Computed values

hcp Ag in P63/mmc, +3% biaxial strain in the (0001) plane, other dimensions held
functional: PBEsol
DOS within ~0.2 eV of E_F: 0.294 states/eV per atom
mean Fermi velocity ⟨v_F⟩: 12.90 10⁵ m/s
half-trace of the in-plane stress tensor (compression negative): 6.568 GPa

TiHfSrSnO6 in Pmm2, orthorhombic
functional: PBEsol
lowest zone-centre optic mode frequency (negative when imaginary): -52.45 1/cm

WTaSe4 in P-6m2, hexagonal, +1.5% biaxial strain in the (0001) plane, other dimensions held
functional: PBE+D3(BJ)
DOS within ~0.2 eV of E_F: 0.420 states/eV per atom
E_strain: 6.106 meV/atom
half-trace of the in-plane stress tensor (compression negative): 3.252 GPa

VReSe4 in P-6m2, at 1.5 GPa
functional: rev-vdW-DF2
volume: 19.1 A^3/atom

MnSe, two-dimensional (2D) nanosheet, on the lattice of FeSe
functional: PBE
remark: doubtful
DOS within ~0.2 eV of E_F: 0.523 states/eV per atom
spin polarization around the Fermi energy: 2.67 %

calcite-type ZnCO3, +1.5% biaxial strain in the (0001) plane
functional: GW (G0W0@PBE)
theoretical band gap E_g: 6.14 eV

Hf2ZrSe6 in P-3m1, +0.8% biaxial strain in the (0001) plane
functional: PBE+D3(BJ)
theoretical band gap E_g: 0.18 eV

ScTaO4 in Cmc21, at 5 GPa
functional: r²SCAN
remark: doubtful
effective mass of electrons: 1.92 mₑ

Zr2N2O in P21/m, monoclinic
functional: PBE
remark: without LO-TO splitting
ω_max(Γ): 660 1/cm

Fe3Co3LiGe4 in R3m, rhombohedral, +1% biaxial strain in the (11-20) plane, other dimensions held
functional: PBE
magnetic moment: 0.54 μB per atom

NiCo2 in Cm, monoclinic
functional: vdW-DF-cx
magnetic moment: 1.29 μB per atom

ZnHgCd4Te6 in Cm, monoclinic, at 4 GPa
functional: Stillinger-Weber (force field)
volume: 30.4 A^3/atom

CdInGaSe4 in I-4, -4.5% biaxial strain in the (110) plane
functional: PBE
volume: 26.6 A^3/atom

YVO3 in Pm-3m
functional: PET-OMat-S (machine-learned potential)
lowest zone-centre optic mode frequency (negative when imaginary): -174.0 1/cm

ordered Hf0.5Zr0.5 in P-6m2, hexagonal, -3% biaxial strain in the (0001) plane
functional: r²SCAN
DOS within ~0.2 eV of E_F: 0.773 states/eV per atom
half-trace of the in-plane stress tensor (compression negative): -6.132 GPa

B3 AlP
functional: LDA
effective mass of electrons: 0.32 mₑ

Nb2CoNiSi2 in R-3m
functional: LDA
remark: doubtful
DOS within ~0.2 eV of E_F: 0.517 states/eV per atom

GaLuO3 in P63/mmc, hexagonal
functional: MACE-MPA-0+D3(BJ) (machine-learned potential)
remark: without LO-TO splitting
ω_max(Γ): 684 1/cm

M-TaYO4 in C2/c, monoclinic
functional: MS2
remark: doubtful: it includes the strain energy of another functional's geometry
formation energy: -3.43 eV atom⁻¹
experiment: formation enthalpy = -2067 kJ/mol (powder, 298 K, oxide melt solution calorimetry)

ordered In0.5Al0.5N in P3m1, trigonal
functional: PBE
volume: 13.3 A^3/atom

cubic Laves phase LaMg2
functional: AM05
formation energy: -0.12 eV atom⁻¹

PbSi5C3Ge3 in P3m1
functional: revTPSS
remark: doubtful: it includes the strain energy of another functional's geometry
formation energy: 0.43 eV atom⁻¹

ordered WS1.5Se0.5, two-dimensional (2D) nanosheet
functional: PBEsol
remark: doubtful
E_vac − E_VBM: 5.35 eV

CoCu in P-6m2, -0.8% biaxial strain in the (10-10) plane
functional: PBE
volume: 11.4 A^3/atom

Sn2F3I in Cmcm, orthorhombic, -0.5% uniaxial strain along [100]
functional: PBEsol
effective mass of electrons: 0.37 mₑ

MoTi in Cmmm, orthorhombic, -0.8% uniaxial strain along [010]
functional: EAM (force field)
remark: doubtful: it relaxed to a cell whose proportions differ from the given one's by over 8%
lowest zone-centre optic mode frequency (negative when imaginary): 119.7 1/cm

Cs2Se in P63/mmc, hexagonal
functional: B3LYP
theoretical direct gap E_g,dir: 3.527 eV

FeO in Fm-3m
functional: MACE-MPA-0 (machine-learned potential)
volume: 11.1 A^3/atom
experiment: volume = 10.12 Å³/atom (298 K, diffraction)

SnWS5 in I4mm
functional: PBE
density of states at the Fermi energy: 0.454 states/eV per atom

ScBN2 in P4/mmm
functional: LDA
C44: 118.9 GPa

MgCdTe2 in P3m1
functional: HSE06@PBE
theoretical direct gap E_g,dir: 1.933 eV

W3NbSe8 in P-6m2, hexagonal
functional: GFN1-xTB (tight binding)
volume: 18.6 A^3/atom